Simulation summary

Ti₄N₃Cl₂ in P3̄m1, spin-orbit: if heavy by r2SCAN meta-GGA -> ω_log (r2SCAN, with any SOC correction) 25.9 meV, clean-limit London penetration depth (r2SCAN, with any spin-orbit correction) 74 nm, clean-limit coherence length (r2SCAN, with any SOC correction) 70 nm, relative width of the superconducting gap distribution on the Fermi surface in r2SCAN, with any spin-orbit coupling correction 42 %, λ_ep⟨(ħω)²⟩ in r²SCAN, including any correction for spin–orbit coupling 645 meV²
NaLiTlBi in P4/nmm by r2SCAN meta-GGA -> crystal density 7.22 g/cm³, E_compound − E_competing phases -6 meV atom⁻¹, cohesive energy 2.17 eV atom⁻¹
Tl₂VO₃ in P2₁/m by r2SCAN+U -> heat of formation -1.67 eV atom⁻¹
M′-SmTaO₄ by r2SCAN meta-GGA -> crystal density 8.52 g/cm³, E_compound − E_competing phases -69 meV atom⁻¹; vs experiment: SmTaO4 (C2/c): density 8.55 g/cm³ (X-ray diffraction)
Li₂Pd₃ in P6₃/mmc by r2SCAN meta-GGA -> crystal density 7.93 g/cm³, E_compound − E_competing phases 54 meV atom⁻¹, cohesive energy 3.42 eV atom⁻¹, Fermi-level density of states 0.46 per eV per atom
Sc₄RhPt₃ in Im3̄m by r2SCAN meta-GGA -> net magnetic moment μ 0.00 μB/atom
CsPb2I5 in Cmmm by r2SCAN+rVV10 -> crystal density 5.27 g/cm³, E_compound − E_competing phases 64 meV atom⁻¹, cohesive energy 2.72 eV atom⁻¹
NbV₃O in P4/mmm, (101) surface plane by GGA-PBEsol (remark: perhaps lowered by a distortion) -> surface energy 2.98 J m-2
BiSbS4 in C2/m by r2SCAN+rVV10 -> elastic shear modulus 18 GPa, Young's modulus E 46 GPa
Cu₂₂OTe₁₆ in Cm, wavelength: 633, thickness: 10 by r2SCAN meta-GGA -> minimum plasma frequency over polarization directions 1.67 eV, second-largest principal plasma energy ħω_p as a fraction of the largest 0.94, reflectance (633 nm) 25 %, −ε_1/ε_2 at 633 nm 0.00, lightness L* 55, a* value 5
ZrSn₂O₆ in P4₂/mnm by a fit to the RPA's screening (on r2SCAN's bands) -> range-separation parameter 1.42 Å⁻¹
Co₃Te₄I₂ in P3̄m1 by r2SCAN+D4 -> heat of formation -0.12 eV atom⁻¹
Mg₂Mn₃O₈ in R3̄m, temperature: 300 by Boltzmann equation in r2SCAN -> average frequency-normalised phonon linewidth at room temperature (Boltzmann transport, r2SCAN) 0.96 %, wave-like tunneling fraction of the lattice thermal conductivity at room temperature from the Boltzmann transport equation with r2SCAN 1.79 %
La₃BiO in Pm3̄m by r2SCAN+rVV10 -> heat of formation -1.71 eV atom⁻¹
AgIr2S4 in C2/m by HSE06 hybrid DFT -> low-frequency dielectric constant 14.4
PbTi₂SnW₂O₁₂ in Pc by r2SCAN meta-GGA -> heat of formation -2.46 eV atom⁻¹
SiO₂ in Cc, (100) surface plane by r2SCAN meta-GGA -> surface energy 1.86 J m-2; vs experiment: SiO2 (amorphous): mean surface energy 0.26 J/m² (siloxane (Si-O-Si) surface)
PtSnS₄ in R3̄m by r2SCAN+rVV10 -> volume per atom 21.2 A^3/atom
Tb₃Al in Pm3̄m by r2SCAN meta-GGA -> B_0 51 GPa
SnWO₄ in P2₁/c by r2SCAN meta-GGA -> volume per atom 14.3 A^3/atom; vs experiment: SnWO4 (Pnna): volume 13.65 Å³/atom (diffraction)
CaO₂ in Pa3̄ by TASK -> calculated E_g,dir^TASK − E_g,fund^TASK 0.00 eV
Fe₂Pt₃ in Fdd2, (010) surface plane by r2SCAN meta-GGA -> surface energy 1.93 J m-2
In₆MoO₁₂ in R3 by Boltzmann equation in r2SCAN -> off-diagonal share of κ_lat at room temperature with the r2SCAN meta-GGA 18 %, κ_L,max/κ_L,min at room temperature (r2SCAN, BTE) 1.06, κ_lat along the lowest-conductivity axis (T = 300 K, BTE, r²SCAN) 3.23 W/(m·K), mean phonon Γ/ω (r2SCAN, 300 K) 3.9 %, lattice thermal conductivity (κ_xx + κ_yy + κ_zz)/3 at room temperature (r2SCAN, BTE) 3.30 W/(m·K)
Mg₃As₂Te₂Se₄ in R3̄m by r2SCAN+rVV10 -> calculated band gap 1.14 eV